{"formula": "CaGd4O7", "sg": "C2/m", "xc": "DFT (r2SCAN)", "density [g/cm³]": 7.49, "energy above competing phases [meV/atom]": 93, "cohesive energy [eV/atom]": 6.72}
{"formula": "tetragonal spinel LiZnNbO4", "xc": "DFT (r2SCAN)", "energy of a vacancy of O in a face [eV]": 4.71}
{"formula": "Hf4ZnN2", "sg": "Cmcm, no. 63", "xc": "DFT (r2SCAN)", "bulk modulus [GPa]": 192}
{"formula": "Ca2In", "sg": "Pnma, no. 62", "xc": "r2SCAN+rVV10", "volume [Å³ per atom]": 31.6, "measured": "volume = 32.53 Å³/atom (diffraction)"}